Calculated properties

LDA gives Co2Ni2Cu [R3m, no. 160] (+0.75% equibiaxial strain in (0001)) a volume of 10 Å³ per atom. GGA-PBE predicts that hexagonal Ni2In [P6_3/mmc, no. 194] has a volume of 14 Å³ per atom. Measurements on it find a volume of 13.56 Å³/atom (diffraction). GGA-PBEsol gives CaSi2 [Fm-3m, no. 225] a volume of 23 Å³ per atom. As measured, CaSi2 (P-3m1) has a volume of 22.25 Å³/atom (diffraction). MEAM (force field) gives Mn3Fe5 [Cmm2] (at 9 GPa) a volume of 11 Å³ per atom.